compound, symmetry, case, theory, remark, result, measured
NiAl, P2_13, -, SevenNet-l3i5 (machine-learned potential), -, formation enthalpy -0.65 eV atom⁻¹, NiAl (Pm-3m): formation enthalpy = -120 kJ/mol (thermochemical measurement)
HfTaNbC2, Imm2, "biaxial ε∥ = +2%, (001) plane", DFT-r2SCAN, -, distance from tantalum to the furthest atom in its first coordination sphere 2.227 Å; strain perpendicular to the (001) plane -1.319 %, -
ScAlO2Cl2, Pmm2, -, RPA@r²SCAN, -, formation enthalpy -2.91 eV atom⁻¹, -
LaAl, Pm-3m, -, DFT-PBEsol, without LO-TO splitting, ω_max(Γ) 199 cm-1, -
Mg2ScNbO6, Fm-3m, -, DFT-PBEsol, -, formation enthalpy -2.48 eV atom⁻¹, -
beta-PbO2, P4_2/mnm, -, DFT-HSE06, -, calculated Eg (direct) 0.488 eV, -
ZrIrPtNi, Pmmm, -, DFT-PBEsol, -, calculated energy gap 0.00 eV, -
HfTi2Ru, P4/mmm, -, DFT-PBEsol, -, lowest ω_opt(Γ) (< 0 if imaginary) 121.2 cm-1; 300 K lattice-scattering resistivity in the basal plane 21.04 μΩ-cm; phonon resistivity ρph parallel to c at T = 300 K 33.32 μΩ-cm; electron-phonon coupling parameter 0.449; mean free path le of conduction electrons at 300 K 4.236 nm, -
CdGaAlSSe3, P1, "biaxial ε∥ = +1%, (001) plane", HSE12, -, mean atomic volume 25.6 A^3/atom, -
NbRh2Pd, P4/mmm, -, DFT-r2SCAN, -, ρ(300 K) 19.7 μΩ-cm, -
LaInSi, P63/mmc, -, DFT-HSE06, -, formation enthalpy -0.59 eV atom⁻¹, -
HfVSe2Te2, P2/m, -, LAK, -, total magnetic moment per atom 0.21 μB/atom, -
SiGeBi2Se6, P31m, -, DFT (LDA), doubtful: the gap is so narrow that the bands may be inverted, effective mass of electrons 0.11 m₀, -
MgAg2GeSSe3, Cm, -, DFT-PBEsol, -, formation enthalpy -0.44 eV atom⁻¹, -
PbGe9, Cm, -, r²SCAN+rVV10, -, density of states within about 0.2 eV of the Fermi energy 0.029 states/eV per atom, -
HfZrP2S2, Imm2, -, v2-sregTM, -, density of states within about 0.2 eV of the Fermi energy 0.172 states/eV per atom, -
Pt2NiCuAl2, R3m, sheared by +4.5% between the [1-100] and [11-20] axes, PET-OMat-S (machine-learned potential), -, lowest ω_opt(Γ) (< 0 if imaginary) 57.09 cm-1, -
N2Se3O, Cc, -, DFT (LDA), -, calculated energy gap 1.66 eV, -
AgInTe2, I-42d, -, evGW@r²SCAN, -, calculated energy gap 0.89 eV, band gap = 0.96 eV (chalcopyrite)
MgScNS, P4/mmm, -, DFT-r2SCAN, -, effective mass of electrons 0.38 m₀, -
SrCa3Hg8, Cm, -, PET-OMAD-S (machine-learned potential), -, "Hill shear modulus 17.11 GPa; VRH-averaged elastic modulus E 45.26 GPa; ω_max(Γ) of the simulation cell 186.2 cm-1; enthalpy of mixing ΔH_mix from the Imma end members CaHg2 and SrHg2 4.692 meV/atom; VRH Poisson's ratio 0.323; speed of sound (longitudinal, polycrystalline) 2.555 km/s", -
Pb2Sn2SeTe3, R3m, -1% biaxial strain in the (0001) plane, r²SCAN+SOC, -, E(ε) − E(0) 1.286 meV/atom; mean in-plane stress (negative in compression) -0.643 GPa, -
PtNi2Si2, P4/mbm, -, DFT-HSE06, doubtful: it includes the strain energy of another functional's geometry, formation enthalpy -0.62 eV atom⁻¹, -
Ga5P4As, I-4m2, -, AM05, -, calculated Eg (direct) 1.433 eV, "GaP0.8As0.2 (alloy, F-43m): smallest direct gap = 2.44 eV (polycrystal, 1e+17 carriers per cm³, 300 K, electroreflectance)"